Simulation summary

Calculations on cubic ReTe2 [No. 205] with CHGNet 0.3.0 (machine-learned potential) yield a volume of 23.6 Å³/atom.
With DFT (LDA), we obtain for LiLaIn6 [P4/mmm] (remark: doubtful: it includes the strain energy of another functional's geometry) a formation energy from the elements of -0.34 eV per atom.
Calculations on TiSi3O8 [P-6m2] (P-6m2 order with 50% unlike pairs) with DFT-PBEsol yield a calculated bandgap energy of 4.31 eV.
With DFT-r2SCAN, we obtain for tetragonal Hf3WO8 [No. 115] a N(E) within ~0.4 eV of EF of 0.307 states/eV per atom.
Calculations on trigonal ordered W0.5Mo0.5Se2 [No. 164] (biaxially strained by -1.5% in the (0001) plane) with GFN1-xTB (tight binding) (remark: doubtful: it relaxed to a cell whose proportions differ from the given one's by over 8%) yield a volume of 18.8 Å³/atom.
With r2SCAN+D3(BJ), we obtain for trigonal ordered SnS1.75Se0.25 [No. 156] an effective mass of electrons of 0.39 m_e.
Calculations on AuCu5I6 [P3m1] (+1% biaxial strain in the (11-20) plane) with DFT-PBEsol yield an out-of-plane strain normal to (11-20) of -1.123 %.
Calculations on Cs2NaYCl6 [Fm-3m] (on the lattice of Cs2NaLaCl6) with DFT-r2SCAN yield an effective mass of electrons of 1.74 m_e.
With HSE06@PBE, we obtain for orthorhombic SiSe2 [Ibam] (+1.5% biaxial strain in the (001) plane) a calculated bandgap energy of 2.70 eV. Experiment gives unstrained SiSe2 (phase not stated) a band gap of 2.4 eV.
With PBE+D3(BJ), we obtain for In3GaSe4 [P3m1] (+1.5% uniaxial strain along [1-100]) (remark: doubtful: the gap is so narrow that the bands may be inverted) an effective mass of electrons of 0.06 m_e.
Calculations on PbTaCSn [R3m] with r2SCAN+rVV10 yield a volume of 22.3 Å³/atom.
With DFT-PBE, we obtain for orthorhombic AuAsSn2O6 [No. 25] a theoretical density of 7.354 g/cm^3, an average nearest-neighbor distance of 2.055 Å, a lattice parameter a of 3.984 Å, a b-axis length of 8.439 Å, a lattice constant c of 4.066 Å and an average nearest-neighbor distance at the 2-coordinate As site of 1.889 Å.
With DFT-PBE, we obtain for L12 TaRh3 a bulk modulus B of 264 GPa.
Calculations on tetragonal Lu12MnFe2Pb2 [No. 139] with DFT-PBE yield a volume of 25.1 Å³/atom.
With Buckingham (force field), we obtain for TiO2-II [No. 60] (+0.5% [001] uniaxial strain) an elastic strain energy of 0.213 meV/atom and a uniaxial normal stress (compression negative) of 1.369 GPa.
Calculations on monoclinic TiTa2NbC4 [No. 10] (+1.6% [010] uniaxial strain) with DFT (LDA) yield a N(E) within ~0.2 eV of EF of 0.338 states/eV per atom.
Calculations on MoNb4C2N3 [R-3m] (at 5 GPa) with DFT-PBE yield a volume of 10.6 Å³/atom.
Calculations on rock-salt ZnO [No. 225] (biaxially strained by -1% in the (001) plane) with PET-MAD-S 1.6+D3(BJ) (machine-learned potential) yield a volume of 9.5 Å³/atom. In the lab, unstrained ZnO (P63mc) shows a volume of 11.80 Å³/atom (diffraction).
With HSE06@PBE, we obtain for rhombohedral ordered LiTa0.5Nb0.5O3 [No. 148] (-1.5% [11-20] uniaxial strain) a calculated Eg (direct) of 4.858 eV.
Calculations on orthorhombic CrGaS2Cl2 [No. 25] with DFT (LDA) (remark: doubtful: it includes the strain energy of another functional's geometry) yield a formation energy from the elements of -1.00 eV per atom.
Calculations on monoclinic ordered Si0.5Ge0.375Sn0.125 [No. 8] with DFT-PBE yield a minimum first-shell coordination distance d_min of Ge of 2.398 Å and a maximum distance from Ge to its first-shell neighbors of 2.594 Å.
With DFT (LDA), we obtain for cubic Fe4N [No. 221] (remark: doubtful: it includes the strain energy of another functional's geometry) a total energy with respect to the P-43m structure of -307.0 meV/atom.
With optB88-vdW, we obtain for Zr2N [P42/mnm] (+1.2% uniaxial strain along [001]) a N(E) within ~0.2 eV of EF of 0.535 states/eV per atom.
Calculations on hexagonal Ta2Al3C4 [No. 194] (+2% strain along [1-100], no Poisson relaxation) with DFT-r2SCAN yield an average nearest-neighbor distance of 2.063 Å, a minimum first-shell coordination distance d_min of Ta of 2.215 Å and a maximum distance from Ta to its first-shell neighbors of 2.493 Å.